Calculated properties

PbHg2Te3 [P-3m1] (at 2 GPa) was studied in DFT (r2SCAN), where its density of states within about 0.2 eV of the Fermi level equals 0.277 states/eV per atom.
CoNi<sub>2</sub>PtSi<sub>4</sub> [#6] (+2% axial strain along [100] at fixed cross-section) was studied in DFT-PBEsol (remark: doubtful), where its energy relative to the unstrained cell equals 4.618 meV/atom.
Within PBEsol+DMFT, AuCoRu<sub>6</sub> [#200] (at the lattice parameters of Ru<sub>6</sub>CoCu) is found to have a largest lasting moment of a d shell in the paramagnet of 0.622 μB, a largest instantaneous moment of a d shell of 1.612 μB and a mass enhancement of the quasiparticles of 1.459.
F<sub>5</sub>K [#141] was studied in r2SCAN+D3(BJ) (remark: doubtful: it includes the strain energy of another functional's geometry), where its energy of formation equals -0.98 eV per atom.
Cd<sub>3</sub>HgS<sub>2</sub>Se<sub>2</sub> [#160] ((11-20)-plane biaxial strain: +1.6%, cell clamped out of plane) was studied in hybrid DFT (HSE06), where its calculated band gap equals 1.07 eV.
NiSn [C2/m] was studied in SG4, where its volume equals 16.1 Å³ per atom. As measured, NiSn (P63/mmc) has a volume of 18.18 Å³/atom (diffraction).
Within DFT-PBEsol, CoGe<sub>2</sub>La [#63] is found to have a density of states within about 0.2 eV of the Fermi level of 0.587 states/eV per atom.
Within BLYP, Co<sub>3</sub>Pt<sub>2</sub> [#164] is found to have a net moment of 1.31 μB per atom.